First-principles data

Formula	Symmetry	Case	Functional	Remark	Result	observed
Hf2N2S	P-3m1	-	DFT (PBEsol)	doubtful	average κ$_{L}$ at room temperature 13.06 W/(m·K); phonon thermal conductivity κ$_{ph}$ in the plane normal to c at room temperature 15.44 W/(m·K); isotopically pure lattice thermal conductivity κ$_{pure}$ at room temperature, averaged over x, y and z 13.23 W/(m·K)	-
3C-SiC	F-43m	-2% uniaxial strain along [110]	EDIP (force field)	-	atomic volume 10.3 Å³ per atom	unstrained SiC (F-43m): volume = 10.35 Å³/atom (diffraction)
fluorite calcium difluoride	-	-	DFT (PBEsol)	-	VRH shear modulus G 42.07 GPa; E$_{VRH}$ 108.8 GPa; second-order elastic constant C$_{11}$ 166.0 GPa; second-order elastic constant C$_{12}$ 48.18 GPa; second-order elastic constant C$_{44}$ 33.50 GPa	shear modulus = 42.64 GPa (fluorite, single crystal, 293 K, Hill average from single-crystal constants, ultrasonic pulse), Young's modulus = 96.5 GPa (single crystal), C11 = 164.4 GPa (cubic, single crystal, 298 K), C12 = 44.8 GPa (fluorite, single crystal, 298 K), C44 = 34.7 GPa (fluorite, single crystal, 293 K, ultrasonic)
BaZn2Si2	I4/mmm	-	PET-OMAD-S (machine-learned potential)	-	VRH shear modulus G 44.98 GPa; E$_{VRH}$ 110.0 GPa; second-order elastic constant C$_{11}$ 111.3 GPa; second-order elastic constant C$_{12}$ 35.74 GPa; second-order elastic constant C$_{13}$ 46.82 GPa; second-order elastic constant C$_{33}$ 116.1 GPa	-